Calculated properties

Q: What does r²SCAN give for Y3FeGa3Ge2 in P-62m?
A: The volume is 19.4 Å³/atom.

Q: What does r²SCAN give for S3Sc2 in R-3c?
A: The volume is 21.2 Å³/atom.

Task: estimate the r²SCAN result for Ti2MoZn in P4/mmm.
Answer: volume 15.7 Å³/atom

Q: What does r²SCAN give for CeZn3 in Pnma?
A: The volume is 19.3 Å³/atom.

Task: estimate the r²SCAN result for Ga8MnZr2 in P4/mmm.
Answer: volume 16.8 Å³/atom

Task: estimate the r²SCAN result for AlInMgS4 in Imma.
Answer: volume 20.4 Å³/atom

Task: estimate the r²SCAN result for MgAu7Ga2Bi2 in C2/m.
Answer: volume 21.0 Å³/atom

Q: What does r²SCAN give for N3NbTh in Cmcm?
A: The volume is 15.0 Å³/atom.

Task: estimate the r²SCAN result for Ge2IrRhY in I-4m2.
Answer: volume 17.5 Å³/atom

Task: estimate the r²SCAN result for AsCaP in Cc.
Answer: volume 22.9 Å³/atom

Task: estimate the r²SCAN+rVV10 result for RbLi2NbS4 in I-42m.
Answer: volume 24.3 Å³/atom

Task: estimate the r²SCAN result for La2Pt3 in Immm.
Answer: volume 23.0 Å³/atom

Task: estimate the r²SCAN result for GaIr5Sc2Si2 in P4/mbm.
Answer: volume 15.1 Å³/atom

Task: estimate the r²SCAN result for BaSi6 in Cmcm.
Answer: volume 20.1 Å³/atom
Experiment gives BaSi6 (Cmcm) a volume of 19.84 Å³/atom (293 K, diffraction).

Task: estimate the r²SCAN+rVV10 result for Ba7Fe6S14 in C2/c.
Answer: volume 25.3 Å³/atom
Experimentally, Ba7Fe6S14 (C2/c) has a volume of 25.48 Å³/atom (diffraction).

Q: What does r²SCAN give for InZn12 in I4/mmm?
A: The volume is 15.7 Å³/atom.